DFT results

* SrLa2AlN [P4/mmm, No. 123]: PBEsol density of states N(E) averaged over approximately EF ± 0.2 eV 0.662 states/eV per atom, Hill shear modulus 39.33 GPa, modulus of elasticity (Hill average) 97.24 GPa, second-order elastic constant C11 126.8 GPa, second-order elastic constant C12 41.91 GPa, second-order elastic constant C13 28.12 GPa
* HfPtZn2 [Fm-3m, No. 225]: LAK density of states N(E) averaged over approximately EF ± 0.2 eV 0.329 states/eV per atom, average vF 4.381 10⁵ m/s
* Sr2CaRuO6 [I4/m, No. 87]: mBEEF density of states N(E) averaged over approximately EF ± 0.2 eV 0.278 states/eV per atom, spin polarisation of the electronic states near the Fermi level 99.98 %, highest spin moment of any atom 1.388 μ_B
* AuMnSb [P4/nmm, No. 129]: AM05 (remark: not the ground state) density of states N(E) averaged over approximately EF ± 0.2 eV 0.675 states/eV per atom, spin polarisation of the electronic states near the Fermi level -1.34 %, highest spin moment of any atom 3.119 μ_B; vs experiment: AuMnSb (F-43m): ordered moment = 4.2 μB (for Mn)